First-principles data

Within rev-vdW-DF2, Magnéli phase V$_5$O$_9$ (remark: open d shells are described poorly without a U; only collinear orders in a small cell were searched) is found to have a net magnetic moment per formula unit of 7 μB and a largest atomic moment of 1.48 μB.
MoBr$_4$ (space group C2/m, monoclinic) was studied in optB88-vdW//rev-vdW-DF2 (remark: open d shells are described poorly without a U; only collinear orders in a small cell were searched), where its net magnetic moment per formula unit equals 0.10 μB and its largest atomic moment equals 0.09 μB.
Nb3Br8 (space group R-3m) was studied in rev-vdW-DF2 (remark: open d shells are described poorly without a U; only collinear orders in a small cell were searched), where its net magnetic moment per formula unit equals 0.00 μB and its largest atomic moment equals 0.09 μB.
Within optB88-vdW//rev-vdW-DF2, oxyvanite (V$_3$O$_5$) (remark: open d shells are described poorly without a U; only collinear orders in a small cell were searched) is found to have a net magnetic moment per formula unit of 5 μB and a largest atomic moment of 1.67 μB. Experimentally, V3O5 (P2/c) has an ordered moment of 1.05 μB (for V, 1.5 K, neutron powder diffraction).